| compound | space group | theory | unit cell dimension a [Å] | length of lattice vector b [Å] | unit cell dimension c [Å] | observed |
|---|---|---|---|---|---|---|
| orthorhombic CsDyCdSe₃ | Cmcm | r2SCAN | 4.271 | 16.122 | 11.143 | a = 4.242, b = 15.827, c = 11.083 Å (153 K, diffraction, on the paper's own axes) |